First-principles data

According to DFT (PBE), the (11-20) face of ZrTaCN (R3m) (6.4 Å thin film) has a computed band-gap energy of 0.0 eV.

At the DFT (LDA) level, the (010) face of InGaAl2N4 (Cm) (6.5 Å thin film) shows a CBM depth below vacuum of 4.3 eV.

At the DFT (PBE) level, the Zr_Mo (q = 0) defect in ZrMoS4 (P-6m2) (24-atom supercell) (remark: doubtful: the average over energy may be far from the value at the Fermi level itself, and can even change the other way) shows a mean density of states in a window of roughly ±0.4 eV centred on EF of 0.381 states/eV per atom.

At the DFT (PBEsol) level, ordered PtGe0.5Si0.5 (Pmma) shows a mean density of states in a window of roughly ±0.2 eV centred on EF of 0.165 states/eV per atom.

At the DFT (PBEsol) level, the V_Cl (q = 0) defect (site 1 of 2) in a sheet of Sc4COCl4 (20-atom supercell) shows a height difference Δz between the highest and lowest atoms of 5.765 Å, an average outward displacement of the defect's nearest neighbors of 0.054 Å and a maximum host-atom displacement of 0.058 Å.

According to SevenNet-0 (machine-learned potential), WAlN2 (P3m1) has a modulus of rigidity (Hill average) of 41.95 GPa, a Young's modulus (Voigt–Reuss–Hill average) of 116.8 GPa, an elastic tensor component C11 of 220.9 GPa, an elastic tensor component C12 of 134.2 GPa, an elastic tensor component C13 of 136.9 GPa and an elastic tensor component C33 of 438.9 GPa.

According to DFT (r2SCAN), the As_Si defect (site 5 of 7) in Ta2W2GeSi7 (Cm) (14.3% As substitution) has a cell parameter a of 8.007 Å, a lattice parameter b of 4.644 Å, a cell length c of 9.273 Å, a doped-site bond distance d_avg, averaged over the 10 nearest neighbours of 2.681 Å and a per-atom volume change ΔV/V0 of 1.694 %.

At the HSE06@PBE level, the (100) surface of KMgBi (P4/nmm) (7.3 Å film) shows an ionization potential (IP) of 3.9 eV.

At the DFT (PBE) level, a (010) surface slab of Ba2AlSb (roughly 10 angstroms thick, using the ordered phase's crystallographic axes, outermost antimony atoms replaced by phosphorus) shows a work function Φ of 2.7 eV.

According to DFT (PBEsol), the Te_Sb defect (next to 1 Ga and 3 In) in Ga2InAsSb2 (P3m1) (1/8 substitution) has a substitution energy of -0.2 eV.

At the DFT (PBE) level, titanium monosilicide (Cmmm) shows a cell parameter a of 3.641 Å, a lattice parameter b of 4.228 Å, a cell length c of 3.801 Å, a crystallographic density Dx of 4.310 g cm⁻³, a mean nearest-neighbour (NN) spacing of 2.632 Å and a minimum interatomic distance of 2.632 Å. As measured, TiSi (Pnma) has a density of 4.32 g/cm³ (X-ray).

According to DFT (LDA), a freestanding sheet of In2Ga4Se3S3 (Cm) (1L) (remark: doubtful) has an ionization potential (IP) of 6.2 eV.

According to DFT (r2SCAN), the (100) surface of HfZrO4 (Cmmm) (6.8 Å film) has an ionization potential (IP) of 7.7 eV.

According to DFT (PBEsol), a neutral Cu interstitial in Na3Cl2Br (P-6m2) (24-atom cell, from the pure elements) has a defect formation enthalpy ΔHf of 3.8 eV.

According to DFT (PBE), the Co_Fe defect in InFeO3 (R32) (1/8 substitution) has a total magnetic moment per cell of 1 Bohr magnetons and a maximum spin magnetic moment on a single atom of 3.807 Bohr magnetons.

According to PBE+D3, a sheet of GeSiP2 (Cm) (1 layer) (remark: doubtful) has a CBM depth below vacuum of 3.8 eV.

According to MACE-MPA-0+D3(BJ) (machine-learned potential), MgSc3In3HfO12 (C2) has a modulus of rigidity (Hill average) of 27.03 GPa, a Young's modulus (Voigt–Reuss–Hill average) of 74.69 GPa, an ω_max(Γ) of the simulation cell of 753.4 cm-1, a Poisson's ratio from the Hill-averaged bulk and shear moduli of 0.382, an isotropic aggregate VP of 5.315 km s⁻¹ and a polycrystalline transverse sound velocity of 2.326 km s⁻¹.

At the rVV10 level, a freestanding sheet of orthorhombic tin(II) selenide (Pnma) (2-layer) shows a computed smallest direct gap of 0.976 eV. Experimentally, bulk SnSe (orthorhombic (GeS-type, Pnma)) has a smallest direct gap of 1.07 eV (single crystal, 20 K, photoreflectance).

At the DFT (PBE) level, a neutral Ti vacancy in TiW (Pm-3m) (32-atom cell, W-rich) shows a defect formation enthalpy ΔHf of 2.1 eV.

At the HSE06@PBE level, a neutral S-on-Sn antisite (next to 4 S and 2 Se) in a sheet of Sn2SeS3 (36-atom cell) shows an ionization potential (IP) of 7.0 eV.

According to SevenNet-0 (machine-learned potential), diamond cubic elemental silicon has a V/N of 20 Å3/atom. As measured, it has a volume of 20.02 Å³/atom (diffraction).

At the r2SCAN+D3(BJ) level, tungsten sulfide selenide (P-6m2) shows a cell parameter a of 3.232 Å and a cell length c of 25.49 Å.

According to rev-vdW-DF2, a freestanding sheet of ordered Sn0.5Ge0.5Se2 (P2/m) (3-layer) (remark: doubtful) has a mean density of states in a window of roughly ±0.2 eV centred on EF of 0.128 states/eV per atom.

At the DFT (r2SCAN) level, the (100) face of MgNi2P (Pnma) (9.6 Å thin film) shows a work function Φ of 3.4 eV.